We ran DFT (LDA) on trigonal GaAlNP (P3m1, no. 156) (remark: without LO-TO splitting) and found that its ω$_{max}$(Γ) is 671 cm⁻¹.
We ran PET-OMAD-S (machine-learned potential) on GaB2N2P (Imm2) (remark: doubtful: it relaxed to a cell whose proportions differ from the given one's by over 8%; without LO-TO splitting) and found that its ω$_{max}$(Γ) is 1254 cm⁻¹.
When PbSi2Ge3 (Cm) is calculated with MACE-MPA-0 (machine-learned potential) (remark: without LO-TO splitting), the ω$_{max}$(Γ) is 312 cm⁻¹.
When orthorhombic In$_{2}$GaSb$_{2}$As (Imm2, no. 44) is calculated with DFT-r2SCAN (remark: without LO-TO splitting), the ω$_{max}$(Γ) is 219 cm⁻¹.
We ran PET-MAD-S 1.6 (machine-learned potential) on orthorhombic Zn$_{2}$C (Pnnm, no. 58) (remark: without LO-TO splitting) and found that its ω$_{max}$(Γ) is 598 cm⁻¹.
When wurtzite InN (P63mc) (+1.5% biaxial strain in the (0001) plane) is calculated with DFT-PBEsol (remark: without LO-TO splitting), the ω$_{max}$(Γ) is 547 cm⁻¹. When InN (F-43m) is measured, the highest zone-centre phonon is 457 cm⁻¹ (film, Raman scattering).
We ran SevenNet-0 (machine-learned potential) on cubic ScBSF$_{4}$ (F$\bar{4}$3m, no. 216) (remark: without LO-TO splitting) and found that its ω$_{max}$(Γ) is 1016 cm⁻¹.
When NbCrN (P4/nmm) (-1.5% biaxial strain in the (001) plane) is calculated with DFT-PBE (remark: without LO-TO splitting), the ω$_{max}$(Γ) is 595 cm⁻¹.